Computed values

- orthorhombic ordered Mg0.8Zn0.2Se [Cmc21], ion: Mn2+: a hybrid's calculation of manganese's light (HSE06 ΔSCF on r²SCAN+U's structure, scaled to measurement) energy of Mn²⁺'s emission 2.218 eV
- orthorhombic GaMg2AgS4 [Pmn21]: r2SCAN electronic permittivity by r2SCAN 4.72
- MgNiSiO4 [Pnma]: r²SCAN+U+rVV10 largest atomic moment 1.71 μB, magnetisation 0.00 T, lead of parallel spins over the best other order -10 meV per magnetic atom
- cubic CuTeSe [P213]: r²SCAN+rVV10 formation energy -0.1 eV/atom
- cubic TaHf2N4 [Fd-3m]: r2SCAN volume 13 Å³/atom
- orthorhombic KClO2 [Cmcm]: r2SCAN shear modulus 9 GPa, Young's modulus 25 GPa
- rhombohedral GdBaO3 [R-3c]: r²SCAN+rVV10 density 6.89 g/cm³, energy above competing phases 126 meV/atom, cohesive energy 6.02 eV/atom, states at Fermi level 0.26 per eV per atom
- orthorhombic Ni2CoTi [Amm2], (100)-oriented surface: RPBE (remark: on the TiCoNi2 side of (100), next to Co, Ni and Ti) barrier to splitting adsorbed N2 in RPBE 1.26 eV, barrier to splitting gaseous N2 in RPBE 0.74 eV, energy of N2's fragments side by side in RPBE 0.38 eV, transition-state energy for splitting N2 in RPBE 0.74 eV
- cubic VIn3O6 [Ia-3]: r²SCAN+U volume 12 Å³/atom
- orthorhombic VMg2N3 [Cmc21], neutral point defect Vac_V, V-rich: r2SCAN formation energy 8.6 eV
- monoclinic Sn4Cu3 [C2/m]: r²SCAN+rVV10 density 8.15 g/cm³, energy above competing phases 59 meV/atom, cohesive energy 3.71 eV/atom, states at Fermi level 0.33 per eV per atom
- Sr7PdSn8F48 [Fm-3m]: r²SCAN0 volume 20 Å³/atom
- CeSi2 [I41/amd]: r2SCAN bulk modulus 80 GPa
- rhombohedral Ag3NdTe3 [R-3], (10-11)-oriented surface: r²SCAN+rVV10 surface energy 0.5 J/m2
- rhombohedral Zr4CN3 [R-3m]: r²SCAN+rVV10 calculated band gap 0.0 eV
- tetragonal GaCdCuS3 [I-42d]: r2SCAN calculated band gap 0.9 eV
- rhombohedral ScAg3Cl6 [R-3]: r2SCAN bulk modulus 40 GPa
- orthorhombic In2PtBa [Cmcm], neutral point defect V_In, In-rich: r2SCAN formation energy 1.3 eV
- Rh [Fm-3m]: r²SCAN+rVV10 density 12.58 g/cm³, energy above competing phases 2 meV/atom, cohesive energy 5.82 eV/atom, states at Fermi level 1.22 per eV per atom [experiment: density 12500 kg/m³ (293 K), cohesive energy 5.76 eV per atom (heat of sublimation)]
- tetragonal ThSbSe [P4/nmm]: r2SCAN volume 27 Å³/atom
- PrGeBi [Cmcm], (041) surface: r²SCAN+rVV10 work function 4.4 eV
- cubic Sc4Sb3 [I-43d], (100)-oriented surface: RPBE adsorption energy of H by RPBE -0.87 eV
- Sc12Ni6In [Im-3]: r2SCAN (remark: the magnetic order is undecided) largest atomic moment 0.07 μB, magnetisation 0.07 T, size of the spin polarisation at Fermi level 21 %, lead of parallel spins over the best other order 3 meV per magnetic atom
- rhombohedral RhNaSe2 [R-3m]: HSE06 calculated band gap 1.6 eV